DFT results

Task: estimate the HSE12s result for Ca2Co2AgAuGe4 in C222 (remark: not the ground state).
Answer: density of states within about 0.4 eV of the Fermi energy 0.278 states/eV per atom, spin polarization around the Fermi energy -3.20 % and largest single-site spin moment (m_max) 2.072 Bohr magnetons

Q: What does r2SCAN give for Mg4SbAs7 in P1?
A: The ΔEf is -0.37 eV atom⁻¹.

Q: What does mBEEF give for AuAg5 in P4/mmm?
A: The average volume per atom is 17.3 Å3/atom.

Task: estimate the mBEEF result for LiAgPb2I6 in R3 (under an applied pressure of 6 GPa).
Answer: average volume per atom 32.0 Å3/atom

Q: What does PBEsol give for half-Heusler MgPtSb?
A: The density of states within about 0.4 eV of the Fermi energy is 0.424 states/eV per atom.

Task: estimate the PBEsol result for Ti2PbO2 in I4/mmm.
Answer: net magnetization 0.21 μB per atom

Experimentally, unstrained NbS2 (P63/mmc) has a band gap of 0 eV (a metal, no gap).
Task: estimate the rVV10 result for 2H-niobium disulfide in P6_3/mmc (under +4.5% shear between [1-100] and [0001]).
Answer: calculated E_gap 0.00 eV

Task: estimate the HSE06 result for TaCu3 in Pm-3m (fixed VCu3 cell).
Answer: density of states within about 0.2 eV of the Fermi energy 0.893 states/eV per atom and average band velocity magnitude at EF 3.010 10⁵ m/s

Task: estimate the SCAN+rVV10 result for W2PtPd3 in Pmm2.
Answer: ΔEf -0.18 eV atom⁻¹

Task: estimate the optB88-vdW result for In2ZrF6 in P-3m1.
Answer: single-crystal elastic constant C13 23.16 GPa, single-crystal elastic constant C33 42.04 GPa, single-crystal elastic constant C44 14.65 GPa, polycrystalline Poisson's ratio ν (Hill average) 0.364, polycrystalline longitudinal elastic wave velocity vl 3.071 km s⁻¹ and isotropic aggregate VS 1.421 km s⁻¹

Q: What does HSE06+D3(BJ) give for BiInSb2S6 in R3m?
A: The ΔEf is -0.48 eV atom⁻¹.

Task: estimate the r²SCAN+D3(BJ)-ATM result for BaMgLi2V2O8 in P-3.
Answer: average electron effective mass 4.54 m_0